Computed values

Compound	Space group	Case	Method	Remark	Result	observed
chalcopyrite copper indium sulfide	I-42d, tetragonal	(110) surface, 9.9 Å thick	LDA	-	calculated bandgap 0.53 eV	bulk CuInS2 (chalcopyrite, I-42d): band gap 1.53 eV
NiPtFe2	Cmmm, orthorhombic	neutral platinum-site vacancy, supercell size: 32 atoms, reference: pure elements	r2SCAN+rVV10	doubtful: it includes the strain energy of another functional's geometry	defect formation energy 2.75 eV	-
GaIn2P2As	P3m1, trigonal	substitutional selenium on the arsenic site, 1/4 substitution	PBE	-	lattice constant a 4.195 Å; cell parameter along the c axis 10.23 Å; mean dopant-site bond length (CN = 4) 2.680 Å; relative change in mean atomic volume 1.763 %	-
ordered PbTe0.25S0.25Se0.5	P4mm, tetragonal	(110) surface, 12.3 Å thick	HSE06	-	electron affinity (EA) 3.42 eV	-
B20 manganese monosilicide	-	-	PBEsol	-	net spin moment 0.45 μB/atom	saturation moment per atom 0.2 μB (B20, spontaneous moment per Mn; helimagnetic in zero field)
Mo2WS6	Cm, monoclinic	neutral sulfur-site vacancy (site 5 of 6), 27-atom supercell	GFN1-xTB (tight binding)	doubtful: it relaxed to a cell whose proportions differ from the given one's by over 8%	calculated widest gap in the density of states around E_F 0.724 eV; calculated energy of the lowest unoccupied state relative to the highest occupied state 0.724 eV	-
ordered TiGe0.75Si1.25	C2, monoclinic	neutral titanium-on-germanium antisite (site 3 of 3), supercell size: 36 atoms, reference: pure elements	r2SCAN	-	defect formation energy 0.30 eV	-
iron palladium	R-3m, rhombohedral	-	PBE	-	net spin moment 1.59 μB/atom	FePd (alloy, Fm-3m): saturation moment per atom 1.685 μB (magnetic induction)
TaGaCaSrO6	I-4, tetragonal	-	PBEsol	-	formation energy per atom -2.87 eV atom⁻¹	-
ZnCd2S2Se	Imm2, orthorhombic	-	PBE	-	mean atomic volume 25.2 Å³/atom	-
CaCO	I4mm, tetragonal	(100) surface, 5.4 Å thick	PBE+D3	-	WF 2.60 eV	-
Heusler LuCu2In	Fm-3m	(110) surface, 4.6 Å film	PBEsol	-	mean distance to the closest neighbouring atom 2.711 Å; extent of the slab's atomic coordinates along the surface normal 2.705 Å; minimum interatomic distance 2.695 Å	-
tetragonal scheelite BiVO4	I41/a	(001) surface, 5.8 Å film	PBEsol	-	mean distance to the closest neighbouring atom 1.809 Å; extent of the slab's atomic coordinates along the surface normal 4.567 Å; minimum interatomic distance 1.654 Å	-
chalcopyrite silver indium telluride	-	-	r2SCAN	-	G_VRH 14.34 GPa; Hill Young's modulus E_H 38.59 GPa; elastic tensor component C11 53.40 GPa; elastic tensor component C12 35.73 GPa; elastic tensor component C13 35.88 GPa; elastic tensor component C33 52.42 GPa	-
Zr3S2Se2Te2	C2, monoclinic	-	PET-OMat-S (machine-learned potential)	doubtful: it includes the strain energy of another functional's geometry	formation energy per atom -1.26 eV atom⁻¹	-
NaCl-type cerium monotelluride	-	-	r2SCAN	-	net spin moment 0.56 μB/atom	-
iron	Fm-3m, cubic	-	r2SCAN+rVV10	doubtful	DOS within ~0.4 eV of E_F 1.553 states/eV per atom	-
WSSe	P-6m2, hexagonal	neutral tungsten-site vacancy (next to 6 S), supercell size: 24 atoms, reference: pure elements	PET-OMat-S+D3(BJ) (machine-learned potential)	-	defect formation energy 6.05 eV	-
CdPbTe2	R3m, rhombohedral	2D form, thickness 1 layer	LDA	-	cleaving energy 0.23 J/m^2	-
copper gallium oxide	R3m, rhombohedral	2D form, N = 2 layers	rev-vdW-DF2	-	DOS within ~0.2 eV of E_F 0.367 states/eV per atom	-
Ni2SrAs2	I4/mmm, tetragonal	-	RPBE	-	DOS within ~0.2 eV of E_F 0.542 states/eV per atom	-
ordered Ta0.5Nb0.5C	P-6m2, hexagonal	(11-20) surface, 6.0 Å thick	PBE	-	DOS within ~0.2 eV of E_F 0.423 states/eV per atom	-
Co2Fe3	Fmmm, orthorhombic	-	PBEsol	-	formation energy per atom 0.04 eV atom⁻¹	-
ordered HgSe0.5Te0.5	R3m, rhombohedral	substitutional zinc on the mercury site (next to 1 Se and 3 Te), 1/14 substitution	r2SCAN	-	ΔE_sub -0.92 eV	-